Within PBEsol, cubic Be4TeO7 in F-43m, #216 (at 6 GPa) is found to have an average volume per atom of 9 Å3/atom. As measured, Be4TeO7 (F-43m) at ambient pressure has a volume of 9.06 Å³/atom (diffraction).

In2GaSe3 in C2/m was studied in LDA, where its lowest zone-center optical phonon frequency (negative if imaginary) equals 35.10 1/cm.